Simulation summary

## monoclinic Hf2TiS5Se [Cm, No. 8], 2D sheet, 1 layer
HSE06+D3 results
mean distance to the nearest neighbour: 2.487 Å
height between the outermost atoms: 3.055 Å
lattice constant a: 3.574 Å
lattice constant b: 18.55 Å

## triclinic Al2Te2BrI [P1, No. 1]
r2SCAN+D3(BJ) results
volume: 36 Å³/atom

## SnTe2 [Pa-3], Se substituting for Te, 1 in 16
HSE06 results
remark: doubtful: the average over energy may be far from the value at the Fermi level itself, and can even change the other way
density of states within about 0.4 eV of the Fermi level: 0.264 states/eV per atom

## rhombohedral Sr2ScRuO6 [R-3, No. 148]
r2SCAN+D3(BJ) results
remark: not the ground state
largest spin moment on one atom: 1.765 μB
observed: Sr2ScRuO6 (P21/c): ordered moment 1.97 μB (for Ru, 3 K, neutron powder diffraction)

## hexagonal MgIrGe [P-62m, No. 189], indium atom occupying a germanium lattice site (InGe) (next to 3 Ir and 6 Mg), 1 in 9
HSE06 results
density of states within about 0.4 eV of the Fermi level: 0.238 states/eV per atom

## cubic Sr6AlInO2 [Fm-3m, No. 225]
AM05 results
remark: doubtful: it includes the strain energy of another functional's geometry
formation energy: -1.2 eV/atom

## Ba3Ga2Si4 [C2/m], Sn substituting for Ga, 1 in 6
PBEsol results
density of states within about 0.4 eV of the Fermi level: 0.434 states/eV per atom

## tetragonal TiNbCN [I4_1md, No. 109], (110) face, 9.2 Å film
PBEsol results
density of states within about 0.2 eV of the Fermi level: 0.306 states/eV per atom